DFT results

PBE0 gives the N_O defect (site 5 of 7) in SrV₂P₄O₁₄ [No. 2] (site fraction 1/28) a computed E_gap (HOMO-LUMO) of 3.950 eV, a total magnetic moment per cell of 7 μB and a maximum site-projected spin moment of 1.649 μB. HSE predicts that Zr substituting for Pd in L12 Pd3Sn [Pm-3m] (1 in 24) has a computed E_gap (HOMO-LUMO) of 0.000 eV. SOGGA gives the In_Sn defect (site 5 of 5) in ordered Sn₀.₃₁₂₅Ge₀.₆₈₇₅ [No. 6] (site fraction 1/10) a computed E_gap (HOMO-LUMO) of 0.000 eV. r2SCAN0 predicts that Au substituting for Pt in Ti2Pt2InBi [Fdd2] (1 in 8) has a computed E_gap (HOMO-LUMO) of 1.411 eV, a total magnetic moment per cell of 1 μB and a maximum site-projected spin moment of 0.979 μB. r2SCAN+D3(BJ) predicts that the Y_Zr defect in ZrPdSi [No. 62] (site fraction 1/8) has a computed E_gap (HOMO-LUMO) of 0.000 eV. AK13 predicts that the neutral V_Hg defect (site 1 of 2) in Cd₅Hg₂Te₇ [No. 8] (supercell of 42 atoms) has a computed E_gap (HOMO-LUMO) of 0.000 eV. HISS predicts that the neutral V_Ga defect (site 1 of 3) in Ga₅Al₂As₇ [No. 44] (supercell of 28 atoms) has a computed E_gap (HOMO-LUMO) of 0.000 eV. HSE gives In7As5Sb2 [Cm] a computed E_gap (HOMO-LUMO) of 0.000 eV. GGA-PBEsol gives CsCdZn₃As₃ [No. 25] a computed E_gap (HOMO-LUMO) of 0.000 eV. HSE gives the Mg_Sn defect (next to 4 Ge) in Si₃Ge₂Sn [No. 8] (site fraction 1/6) a computed E_gap (HOMO-LUMO) of 0.000 eV. r²SCAN gives Cu substituting for Zn (next to 4 Te) in HgZnSeTe [P-4m2] (1 in 8) a computed E_gap (HOMO-LUMO) of 0.000 eV. GGA-PBEsol gives the neutral Hᵢ defect in HfPtGe [No. 62] (supercell of 24 atoms) a computed E_gap (HOMO-LUMO) of 0.000 eV. WC predicts that the Pb_In defect (site 1 of 3) in In₇Te₁₀ [No. 155] (site fraction 1/14) has a computed E_gap (HOMO-LUMO) of 0.000 eV. HSE predicts that the neutral V_As defect in ordered NbAs₀.₂₅P₀.₇₅ [No. 7] (supercell of 32 atoms) (remark: doubtful) has a computed E_gap (HOMO-LUMO) of 0.000 eV. AK13 predicts that the H_O defect (site 5 of 5) in Y₂Si₂O₇ (yttrium disilicate) [No. 11] (site fraction 1/28) has a computed E_gap (HOMO-LUMO) of 3.350 eV. HISS predicts that orthorhombic YVO₃ has a computed E_gap (HOMO-LUMO) of 3.792 eV and a maximum site-projected spin moment of 1.646 μB. In the lab, it shows an ordered moment of 1.6 μB (distorted perovskite, below 71 K, for V, neutron scattering). HSE gives Er at the In position in cubic InP [F-43m] (site fraction 1/16) a computed E_gap (HOMO-LUMO) of 1.557 eV, a total magnetic moment per cell of 3 μB and a maximum site-projected spin moment of 3.017 μB. DD-RSH-CAM predicts that the Ga_Ni defect in H₂NiC₂N₄ [No. 58] (site fraction 1/4) has a computed E_gap (HOMO-LUMO) of 3.001 eV, a total magnetic moment per cell of 5 μB and a maximum site-projected spin moment of 1.832 μB. r²SCAN predicts that the Hg_Tl defect in Cs₂TlAs [No. 11] (12.5% Hg-doped) has a computed E_gap (HOMO-LUMO) of 0.000 eV. rVV10 gives the Pt_Hg defect in cinnabar-type mercury selenide (site fraction 1/12) a computed E_gap (HOMO-LUMO) of 0.131 eV. GGA-PBEsol gives the Mn_Ti defect in TiPdSi [No. 62] (25% Mn-doped) a computed E_gap (HOMO-LUMO) of 0.000 eV. r²SCAN predicts that the Ga_Sn defect in HgSnSe [No. 156] (site fraction 1/9) has a computed E_gap (HOMO-LUMO) of 0.000 eV. N12 gives the neutral Hᵢ defect in In₃GaN₂As₂ [No. 8] (supercell of 48 atoms) a computed E_gap (HOMO-LUMO) of 0.000 eV. HSE predicts that the neutral Snᵢ defect in Sn₃Ge₈Si [No. 8] (supercell of 36 atoms) has a computed E_gap (HOMO-LUMO) of 0.000 eV.